Calculated properties

GGA-PBEsol predicts that ZrTiSi4 (No. 38) has a computed bandgap of 0.0 eV. r²SCAN predicts that BVC2 (R3m) has a computed bandgap of 0.0 eV. HSE06@PBE gives In2Ga2SSe3 (No. 156) (ε_[1-100] = +1.5%, uniaxial) a computed bandgap of 0.9 eV. GGA-PBEsol gives CdZn4Se5 (No. 119) (strained +2.25% in shear between [110] and [001]) a computed bandgap of 1.0 eV. When Cd0.2Zn0.8Se (alloy, zincblende, F-43m) is measured, the band gap is 2.37 eV (film, 300 K, spectroscopic ellipsometry). LDA gives Ta3VO10 (No. 6) (at a pressure of 6 GPa) a computed bandgap of 1.3 eV. r²SCAN gives RuWCN (P-6m2) (at 3 GPa) a computed bandgap of 0.0 eV. r²SCAN predicts that rutile SnO2 (P42/mnm) has a computed bandgap of 1.7 eV. When SnO2 (P42/mnm) is measured, the band gap is 3.6 eV (tetragonal). HSE06@PBE predicts that rock-salt ZnO has a computed bandgap of 2.6 eV. In experiments on ZnO (P63mc), the band gap is 3.24 eV (powder, diffuse reflectance).